{"formula": "(110)-oriented chalcopyrite copper indium diselenide surface", "case": "6.1 Å film", "xc": "DFT-HSE06", "theoretical minimum vertical band gap [eV]": 1.890, "lab value": "bulk CuInSe2 (chalcopyrite, I-42d): band gap 1.01 eV (quoted experimental gap-composition relation)"}
{"formula": "BiSbS3", "sg": "P21/m", "case": "sheet, 3 layers", "xc": "HSE06@PBE", "theoretical minimum vertical band gap [eV]": 1.069}
{"formula": "(11-20)-oriented rhombohedral AlBN2 surface", "sg": "#160", "case": "7.1 Å film", "xc": "HSE06@PBE", "theoretical minimum vertical band gap [eV]": 3.596}
{"formula": "(100)-oriented monoclinic ordered Sn0.25Si0.75 surface", "sg": "#12", "case": "13.2 Å film, hydrogen-capped", "xc": "LAK", "theoretical minimum vertical band gap [eV]": 1.446}
{"formula": "monoclinic titanium trisulfide", "sg": "#11", "case": "isolated sheet, 2 layers", "xc": "DFT-HSE06", "theoretical minimum vertical band gap [eV]": 1.121, "lab value": "bulk TiS3 (P21/m): band gap 1.0 eV"}
{"formula": "YLuO3", "sg": "P63/mmc", "case": "(11-20) surface, 3.6 Å film", "xc": "AM05", "theoretical minimum vertical band gap [eV]": 3.451}
{"formula": "(101)-oriented tetragonal bismuth oxyselenide surface", "sg": "#139", "case": "7.4 Å film", "xc": "HSE06@PBE", "theoretical minimum vertical band gap [eV]": 2.602}
{"formula": "(10-10)-oriented hexagonal MgLiP surface", "sg": "#189", "case": "22.7 Å film", "xc": "HSE06@PBE", "theoretical minimum vertical band gap [eV]": 1.391}
{"formula": "monoclinic CuAlI4", "sg": "#12", "case": "isolated sheet, 1 layer", "xc": "DFT-PBE", "theoretical minimum vertical band gap [eV]": 0.591}
{"formula": "(11-20)-oriented trigonal magnesium germanium nitride surface", "sg": "#156", "case": "9.6 Å film", "xc": "HSE06+D3(BJ)", "theoretical minimum vertical band gap [eV]": 1.973, "lab value": "MgGeN2 (Pna21): band gap 4.28 eV (film, optical transmittance)"}
{"formula": "(010)-oriented M'-type yttrium tantalate surface", "case": "5.4 Å film", "xc": "DFT-PBE", "theoretical minimum vertical band gap [eV]": 4.718, "lab value": "bulk YTaO4 (C2/c): optical gap 5.0 eV (single crystal, absorption edge from Tauc plots of polarized transmittance)"}
{"formula": "WSSe", "sg": "P3m1", "case": "sheet, 2 layers", "xc": "vdW-DF-cx", "theoretical minimum vertical band gap [eV]": 1.327, "lab value": "WSSe (alloy, P63/mmc): optical gap 1.77 eV (1 layer, micro-photoluminescence peak)"}
{"formula": "(110)-oriented tetragonal ordered In0.5Ga0.5N surface", "sg": "#122", "case": "6.8 Å film", "xc": "DFT-PBE", "theoretical minimum vertical band gap [eV]": 1.029, "lab value": "In0.5Ga0.5N (alloy, wurtzite, P63mc): band gap 1.75 eV (film, 295 K, optical absorption)"}
{"formula": "(001)-oriented monoclinic titanium orthosilicate surface", "sg": "#4", "case": "4.8 Å film", "xc": "DFT-HSE06", "theoretical minimum vertical band gap [eV]": 2.252}
{"formula": "Janus SnSSe", "sg": "#156", "xc": "DFT (LDA)", "theoretical minimum vertical band gap [eV]": 1.006}
{"formula": "Ca3SSe2", "sg": "P-6m2", "case": "(11-20) surface, 4.1 Å film", "xc": "DFT-PBE", "theoretical minimum vertical band gap [eV]": 2.561}
{"formula": "(111)-oriented vacancy-ordered double perovskite cesium tin(IV) chloride surface", "sg": "#225", "case": "11.9 Å film", "xc": "DFT-r2SCAN", "theoretical minimum vertical band gap [eV]": 3.374, "lab value": "bulk Cs2SnCl6 (vacancy-ordered double perovskite, Fm-3m): band gap 3.9 eV"}
{"formula": "(100)-oriented tetragonal ordered Cd0.8Hg0.2Te surface", "sg": "#82", "case": "15.4 Å film", "xc": "RPBE", "theoretical minimum vertical band gap [eV]": 0.844, "lab value": "bulk Cd0.8Hg0.2Te (alloy, F-43m): band gap 1.05 eV (300 K, optical transmission)"}
{"formula": "rhombohedral BiSbSe2Te", "sg": "#166", "xc": "PBE+D3(BJ)", "theoretical minimum vertical band gap [eV]": 0.313, "lab value": "BiSbSe2Te (tetradymite solid solution, R-3m): band gap 0.3 eV (77 K, scanning tunneling spectroscopy)"}
{"formula": "tetragonal ordered Cs0.5K0.5F", "sg": "#123", "xc": "HSE06@PBE", "theoretical minimum vertical band gap [eV]": 7.086}
{"formula": "(110)-oriented tetragonal titanium disulfide surface", "sg": "#122", "case": "5.7 Å film", "xc": "DFT-PBE", "theoretical minimum vertical band gap [eV]": 1.228}
{"formula": "AuBr", "sg": "P42/ncm", "xc": "DFT (LDA)", "theoretical minimum vertical band gap [eV]": 1.355}
{"formula": "alpha-quartz silica", "xc": "DFT-r2SCAN", "theoretical minimum vertical band gap [eV]": 6.511, "lab value": "SiO2 (P42/mnm): optical gap 8.75 eV (single crystal, 290 K, optical absorption threshold)"}
{"formula": "germania", "case": "film, in (0001) orientation,, about 10 Å thick, with Se for the outermost O", "xc": "DFT-HSE06", "remark": "doubtful: the step to a band edge, which was taken from another method's bands, may not hold here", "theoretical minimum vertical band gap [eV]": 0.322}